First-principles data

With HSE06, we obtain for the (011) surface plane of triclinic CuCd2(PO4)2 [P-1, #2] (top layer Cd, then O, from the bulk band edges) an electron affinity of 3.33 eV.
With HSE06, we obtain for the La_Ca defect in rhombohedral Ca2LaNbO6 [R3, #146] (3a (0, 0, 0)) a transition level ε(+/0) measured from the VBM of 4.49 eV and a transition level ε(+/0) measured down from the CBM of 0.83 eV.
With r2SCAN, we obtain for the (100) surface plane of cubic InCr2Se4 [Fd-3m, #227] (top layer a half layer of In, then 2 Se) an average surface energy of 0.45 J/m2 and a mean direction-averaged surface stress (tensile positive) of 1.9 N/m.
With r2SCAN, we obtain for the (001) surface plane of tetragonal Eu5Sn3H [I4/mcm, #140] (top layer 2 Eu, then SnH and, on the other side, top layer EuSn2, then 2 Eu) an average surface energy of 0.91 J/m2 and a mean direction-averaged surface stress (tensile positive) of 0.7 N/m.
With DD-RSH-CAM, we obtain for O vacancy in Ca5Ge3O11 [P-1] (site 2i at 0.29 0.99 0.1) (remark: further charges may be stable) a transition level ε(2+/0) measured from the VBM of 4.56 eV and a transition level ε(2+/0) measured down from the CBM of 2.59 eV.
With r²SCAN+rVV10 with HSE06 band edges, we obtain for the Se_Ge defect in trigonal Ge3TeSe2 [P3m1, #156] (Wyckoff 1b, x = 1/3, y = 2/3, z = 0.32, at the chemical potential limit most favourable to the defect) (remark: further charges may be stable) an energy of formation for net charge 0 with the electron chemical potential at the VBM of 1.28 eV and an energy of formation for net charge -2 with the electron chemical potential at the VBM of 1.57 eV.
With r2SCAN, we obtain for the (112) surface plane of tetragonal ordered AlAs0.5P0.5 [P-4m2, #115] (top layer Al2AsP, then Al2AsP) a depth of empty surface states below the conduction band minimum of 0.17 eV and an average surface stress (fxx + fyy)/2 (positive in tension) of 0.6 N/m.
Calculations on the (101) surface plane of tetragonal LaNiPdSi2 [I-4m2, #119] (top layer Pd, then Si) with r2SCAN yield a work function Φ of 4.80 eV.
With r²SCAN+rVV10, we obtain for the (011) surface plane of α-tin selenide [Pnma, #62] (top layer Sn, then Se, from the bulk band edges) an ionization potential (IP) of 4.76 eV. Experiment gives SnSe (orthorhombic (GeS-type, Pnma)) an ionisation energy of 4.92 eV ((100) face, XPS secondary cut-off).
With r²SCAN with HSE06 band edges, we obtain for the C_i defect in alpha-alumina (under the most favorable growth conditions for the defect) (remark: further charges may be stable) an energy of formation for net charge +1 with the electron chemical potential at the VBM of 5.40 eV, an energy of formation for net charge -1 with the electron chemical potential at the VBM of 14.27 eV and an energy of formation for net charge -2 with the electron chemical potential at the VBM of 19.88 eV.
With HSE06, we obtain for the (F_O–La_Zr) defect complex in monoclinic zirconia a spin magnetic moment in the +1 charge state of 1 μB and a spin magnetic moment in the 0 charge state of 0 μB.
With r²SCAN with HSE06 band edges, we obtain for the V_Hf defect in monoclinic ordered CaHf0.5Zr0.5O3 [P21/c, #14] a N_unpaired (q = +4) of 2, a N_unpaired (q = +3) of 1, a N_unpaired (q = +2) of 0.00, a N_unpaired (q = 0) of 0.00 and a N_unpaired (q = -4) of 0.00.